compound & space group & system & functional & remark & result & measured \\
\hline
NbTaO$_5$ & C2/m & -3.6% uniaxial strain along [010], other dimensions held & PBEsol & - & theoretical band gap 2.22 eV & - \\
InGaAl2Sb4 & Pm & - & PBE & - & volume 31.6 Å³/atom & - \\
Mn3Ag2Cu5 & P4/mmm & +1.6% biaxial strain in the (001) plane & PBEsol & - & net moment 1.10 μB/atom & - \\
BN & - & sheet, +0.75% biaxial strain in its plane & PBE & without LO-TO splitting & top optical phonon 1305 cm-1 & - \\
beta-diplatinum silicide & - & - & LDA & - & density of states within about 0.2 eV of the Fermi level 0.198 states/eV per atom & - \\
MoRe$_3$S$_4$Se$_4$ & Pm & - & PBE+D3(BJ) & - & mean distance from the Re site to its 6 nearest neighbours 2.468 Å & - \\
AgGa3 & Cmmm & - & PBEsol & - & energy of formation 0.01 eV/atom & - \\
SnSi5C4Ge2 & P3m1 & +0.5% biaxial strain in the (10-10) plane & PBE & - & lattice constant c 17.45 Å; density 4.241 g/cm³; mean distance to the nearest neighbour 1.997 Å; shortest distance from C to its first shell of neighbours 1.874 Å; longest distance from C to its first shell of neighbours 2.060 Å; strain normal to the (10-10) plane -0.267 % & - \\
wurtzite aluminium nitride & - & +2% uniaxial strain along [0001], other dimensions held & PBE & - & mean distance to the nearest neighbour 1.911 Å; shortest distance from Al to its first shell of neighbours 1.911 Å; longest distance from Al to its first shell of neighbours 1.935 Å & - \\
Li$_5$Cl$_4$Br & I4/mmm & at 12 GPa & PBEsol & - & volume 13.6 Å³/atom & - \\
GaTe & F-43m & - & rev-vdW-DF2 & - & volume 35.5 Å³/atom & GaTe (C2/m): volume = 29.94 Å³/atom (diffraction) \\
Ag$_3$V & Pm$\bar{3}$m & -0.5% uniaxial strain along [111] & MACE-MPA-0 (machine-learned potential) & - & volume 17.6 Å³/atom & - \\
Sn$_3$CuZr$_5$ & P6$_3$/mcm & - & r2SCAN & - & lattice constant a 8.647 Å; lattice constant c 5.879 Å; density 7.640 g/cm³; mean distance to the nearest neighbour 2.837 Å & a = 8.6, c = 5.868 Å (X-ray diffraction) \\
AlGaIn2N4 & I-4, tetragonal & - & SevenNet-0 (machine-learned potential) & - & volume 13.4 Å³/atom & - \\
GaBNP & P3m1 & at 2 GPa & LDA & - & volume 12.3 Å³/atom & - \\
Ga$_3$P$_2$As & P3m1 & at 2 GPa & PBE+D3(BJ)+SOC & - & theoretical band gap 1.28 eV & - \\
HfNCl & R-3m & +2.4% biaxial strain in the (0001) plane, other dimensions held & PBEsol0 & - & theoretical smallest direct gap 4.173 eV & unstrained HfNCl (R-3m): smallest direct gap = 4.0 eV (powder, optical spectroscopy) \\
HfPtSi & F-43m & - & PBE & - & energy of formation -1.02 eV/atom & - \\
HfSi5N8 & I-4 & +0.8% uniaxial strain along [001] & PBEsol & - & mean transverse strain -0.276 % & - \\
CuNb & Pm$\bar{3}$m & - & PBE & doubtful & density of states within about 0.2 eV of the Fermi level 0.637 states/eV per atom & - \\
WS & P-6m2 & on the lattice of NbS & MS2 & - & density of states within about 0.2 eV of the Fermi level 0.884 states/eV per atom; mean Fermi velocity 5.326 10⁵ m/s & - \\
Al$_2$GaP$_3$ & Cmc2$_1$ & Cmc21 order with 56% unlike pairs & PBE & - & theoretical band gap 1.74 eV & - \\
In3Al3N4Sb2 & P3m1 & - & HSE06 & - & theoretical band gap 0.00 eV & - \\
PbO & - & sheet & PBE & - & theoretical smallest direct gap 2.440 eV & - \\
Ti & Fm-3m & - & revPBE & - & bulk modulus 102 GPa & Ti (hcp, P63/mmc): bulk modulus = 107 GPa (polycrystal) \\
Mg$_5$Ag$_3$ & Amm2 & - & PBEsol & - & energy of formation -0.14 eV/atom & - \\
AlGaO$_3$ & Cm & -1% uniaxial strain along [010] & MACE-MPA-0+D3(BJ) (machine-learned potential) & - & volume 10.0 Å³/atom & - \\
SiMoO$_5$ & Amm2 & - & PBEsol & - & energy of formation -2.02 eV/atom & - \\
MoW$_2$TaS$_8$ & P3m1 & - & LDA & doubtful & density of states within about 0.4 eV of the Fermi level 0.175 states/eV per atom & - \\
Cd$_2$SSe & P3m1 & P3m1 order with 50% unlike pairs & PBE & doubtful: it includes the strain energy of another functional's geometry & energy relative to the P3m1 order with 33% unlike pairs 0.273 meV/atom & - \\
C (carbon) & Fd$\bar{3}$m & -1.5% biaxial strain in the (001) plane & PBE+D4 & - & mean electron mass 0.40 m_e & unstrained C (diamond, Fd-3m): electron mass = 0.386 m_e (single crystal, conductivity, time-resolved cyclotron resonance) \\
Hf$_2$GeSiTe$_8$ & Pmmm & - & r2SCAN & - & energy of formation -0.26 eV/atom & - \\